Computed values

GGA-PBE run on trigonal MgSe2Zn (P3m1), V_Zn^0 center, 36-atom cell, chemical potentials of the pure elements finished: ΔEf = 3.58 eV
r²SCAN run on orthorhombic germanium(II) sulfide (Pnma), sheet, layer count 3 finished: ionization potential (IP) = 5.13 eV; vs experimental value: GeS (orthorhombic layered, Pnma): ionisation energy = 5.74 eV (XPS)
r²SCAN run on orthorhombic Ge2PtZr (Pmn2_1) finished: electronic density of states near the Fermi level (within about 0.4 eV) = 0.347 states/eV per atom
r²SCAN run on AlSb (F-43m), (110) surface, 17.6 Å film finished: electron affinity (EA) = 4.12 eV; vs experimental value: electron affinity = 3.6 eV ((110) face, photoelectric threshold minus the band gap)
r2SCAN+D4+SOC run on tetragonal FISr (P4/nmm), sheet, layer count 2 finished: ionization potential (IP) = 6.69 eV
HSE06@PBE run on SrFCl (P63/mmc), (11-20) surface, 6.2 Å film finished: theoretical E_gap = 6.17 eV
PET-OMAD-S+D3(BJ) (machine-learned potential) run on Hf2SnS6 (P-1) finished: cell volume per atom = 20.7 Å³ per atom
LDA run on monoclinic niobium(IV) chloride (C2/m) (remark: doubtful: it includes the strain energy of another functional's geometry) finished: formation enthalpy = -1.52 eV per atom; vs experimental value: formation enthalpy = -694.5 kJ/mol (298 K)
r²SCAN run on CuNi3 (Pm-3m), (111) surface, 10.1 Å film finished: net magnetization = 0.51 μB/atom
GGA-PBE run on tetragonal HfO8Si2Zr (I-4m2) finished: formation enthalpy = -3.10 eV per atom
HSEsol run on BiSbSeTe2, Cd_Bi center in a sheet, 1-in-4 replacement (remark: doubtful) finished: vacuum work function = 5.42 eV
GGA-PBE run on Al4Hf2C5 (R-3m), neutral C vacancy (next to 6 Hf), 33-atom cell, from the pure elements finished: ΔEf = 1.52 eV
r²SCAN run on orthorhombic As2Ga2In3P3 (Imm2), (010) face, t_film = 8.1 Å (remark: doubtful: it includes the strain energy of another functional's geometry) finished: surface energy σ = 0.68 J/m^2
PBE+D3(BJ) run on CuScAsCl (R3m), sheet, 3 layers finished: electronic density of states near the Fermi level (within about 0.2 eV) = 0.926 states/eV per atom
vdW-DF2 run on tetragonal dinickel boride (I4/mcm), (101) face, t_film = 4.8 Å finished: vacuum work function = 4.89 eV
GGA-PBEsol run on half-Heusler ScNiSb (F-43m), neutral Sc-on-Ni antisite, 24-atom cell (remark: doubtful) finished: total spin moment ms of the cell = 0.371 μB, maximum local spin moment = 0.061 μB
r²SCAN run on AlGa3S2SeTe, sheet finished: mean NN distance = 2.416 Å, distance between the outermost atomic planes = 4.859 Å, unit-cell parameter a = 3.760 Å, b lattice parameter = 6.498 Å, average bond length from Ga to its 4 closest atoms = 2.479 Å, average bond length from Al to its 4 closest atoms = 2.378 Å
vdW-DF-C09 run on hexagonal HfN2Zr (P-6m2), (11-20) face, t_film = 6.3 Å finished: electronic density of states near the Fermi level (within about 0.2 eV) = 0.564 states/eV per atom
GGA-PBE run on orthorhombic AlCuNi2 (Pmm2) (remark: doubtful: it includes the strain energy of another functional's geometry) finished: formation enthalpy = -0.26 eV per atom; vs experimental value: AlCuNi2 (alloy, Pm-3m): formation enthalpy = -155.6 kJ/mol (high-temperature direct reaction calorimetry)
r²SCAN run on trigonal C2Na2Pd (P-3m1), (11-20) face, t_film = 6.7 Å finished: theoretical E_gap = 0.70 eV; vs experimental value: bulk C2Na2Pd (P-3m1): smallest direct gap = 2.09 eV (powder, diffuse reflectance)
optB88-vdW run on monoclinic MoSe4Ta (C2/m), sheet, layer count 2 finished: vacuum work function = 5.61 eV
GGA-PBEsol run on hexagonal Co3Ir (P6_3/mmc), (0001) face, t_film = 8.2 Å finished: electronic density of states near the Fermi level (within about 0.2 eV) = 1.351 states/eV per atom, spin polarization around the Fermi energy = -25.80 %, maximum local spin moment = 1.754 μB
PBE+rVV10L run on GeNi2Si, (100) film, around 9 Å in thickness finished: vacuum work function = 4.66 eV
GGA-PBEsol run on zinc-blende AlAs (F-43m) finished: unit-cell parameter a = 5.681 Å, ρ_calc = 3.691 g/cm^3, mean NN distance = 2.460 Å, average bond length from As to its 4 closest atoms = 2.460 Å; vs experimental value: a = 5.66 Å (cubic, single crystal, 300 K), density = 3.76 g/cm³ (cubic, 300 K)
GGA-PBE run on hexagonal HfSTe (P6_3mc), sheet, layer count 4 finished: theoretical E_gap = 0.00 eV
PBE+D3(BJ) run on trigonal PtS4Sn (P-3m1), In_Pt center, 11.1% In-doped, under +2% (0001) epitaxial strain finished: unit-cell parameter a = 3.687 Å, length of lattice vector c = 10.32 Å, avg. dopant–NN distance (6 neighbors) = 2.619 Å, per-atom volume change ΔV/V0 = -0.191 %
LDA run on 1T-TiTe2 (P-3m1), sheet, 1 layer finished: electronic density of states near the Fermi level (within about 0.2 eV) = 0.514 states/eV per atom
PBE+D3(BJ) run on 3R-WS2 (R3m), sheet, 4 layers (remark: doubtful) finished: electron affinity (EA) = 3.86 eV
GGA-PBE run on alpha-tin(II) selenide (Pnma), sheet, layer count 3 finished: ionization potential (IP) = 4.54 eV; vs experimental value: SnSe (orthorhombic (GeS-type, Pnma)): ionisation energy = 4.92 eV ((100) face, XPS secondary cut-off)
revPBE run on hexagonal niobium disilicide, (0001) face, t_film = 4.4 Å finished: vacuum work function = 4.21 eV; vs experimental value: NbSi2 (P6222): work function = 4.18 eV (298 K)
optB88-vdW run on trigonal Ge2PbSi (P3m1), (11-20) face, t_film = 4.1 Å finished: vacuum work function = 4.35 eV
optB88-vdW run on tetragonal Ge3IrLa (I4mm), (100) face, t_film = 8.8 Å finished: vacuum work function = 4.17 eV